Computed values

Co [Fm-3m] / GGA-PBE / net magnetic moment μ 1.62 μB/atom; vs experimental value: net moment = 1.75 μB/atom (extrapolated to 0 K, by extrapolation from cubic alloys)
FeCo7 [Fmmm], (010) in-plane biaxial strain of -1% / GGA-PBE / net magnetic moment μ 1.76 μB/atom
WMoCo6 [P-6m2], at 20 GPa / GGA-PBE / net magnetic moment μ 0.20 μB/atom
Co3PdNi2 [P3m1] / GGA-PBE / net magnetic moment μ 1.13 μB/atom
L12 Ni3Mn, (111) in-plane biaxial strain of +1% / WC / net magnetic moment μ 1.17 μB/atom; vs experimental value: unstrained Ni3Mn (Cu3Au type, Pm-3m): saturation moment per atom = 1.1 μB (0 K, ordered state)
HgCr2S4 [Fd-3m] / LDA (VWN) / net magnetic moment μ 0.85 μB/atom; vs experimental value: saturation moment per atom = 0.757 μB (spinel, 4 K)
Mn3NiN [Pm-3m] / GGA-PBEsol / net magnetic moment μ 1.42 μB/atom
MnCuAl4 [I422] / GGA-PBE / net magnetic moment μ 0.19 μB/atom
CsFe2SiAs [I4mm], +1.5% biaxial strain in the (001) plane / GGA-PBEsol / net magnetic moment μ 0.47 μB/atom
YMn3Nb3Ge6 [P6mm], (0001) in-plane biaxial strain of +1.6% / vdW-DF-C09 / net magnetic moment μ 0.45 μB/atom
Na2CuFeF6 [P2_1/c] / r²SCAN / net magnetic moment μ 0.43 μB/atom
SnB2CrO6 [P-1] / PBE+U / net magnetic moment μ 0.00 μB/atom